The (1 0 0) face of HfN₆Ti₅ [C2/m, no. 12] (film thickness 4.5 Å) was studied in GGA-PBE, where its computed band-gap energy equals 0.0 eV.
Within HSE06@PBE, Ag2BrCl [P4/mmm] is found to have a computed band-gap energy of 1.9 eV.
calcium fluoride hydride [F4̄3m, no. 216] was studied in GGA-PBEsol, where its computed band-gap energy equals 4.5 eV.
Within LDA, the (1 0 0) face of KNi₂Se₂ [I4/mmm, no. 139] (film thickness 3.9 Å) is found to have a computed band-gap energy of 0.0 eV. Experimentally, bulk KNi2Se2 (I4/mmm) has a band gap of 0 eV (metallic, no gap).
The (112̄0) face of AsGaInN [R3m, no. 160] (film thickness 7.1 Å) was studied in LDA, where its computed band-gap energy equals 0.2 eV.
The (0001) surface of α-quartz SiO2 [P3221] (9.1 Å film) was studied in HSE, where its computed band-gap energy equals 5.4 eV. Experimentally, bulk SiO2 (quartz, P3121) has a band gap of 9.0 eV (approximate).
Within rev-vdW-DF2, a two-dimensional structure of Se₈Sn₃Ta [C2/m, no. 12] (1L) is found to have a computed band-gap energy of 0.0 eV.
O₈Si₃Sn [C2/m, no. 12] was studied in HSE, where its computed band-gap energy equals 5.1 eV.
C₂LiNa₃O₆ [Cm, no. 8] was studied in HSE06@PBE, where its computed band-gap energy equals 5.8 eV.
Within GGA-PBE, the (100) surface of ZrO2 [Pca21] (8.0 Å film) is found to have a computed band-gap energy of 3.7 eV. Measurements on bulk ZrO2 (phase not stated) find a band gap of 5.8 eV (indirect).
Within GGA-PBE, a slab cut parallel to the (101) plane of barium iron arsenide (thickness ≈ 8 Å) (remark: doubtful) is found to have a computed band-gap energy of 0.0 eV.
chalcopyrite InGaP2 [I-42d] was studied in HSE06@PBE, where its computed band-gap energy equals 2.0 eV. As measured, Ga0.5In0.5P (alloy, F-43m) has a band gap of 1.9 eV (298 K, direct, random alloy (disordered Ga/In)).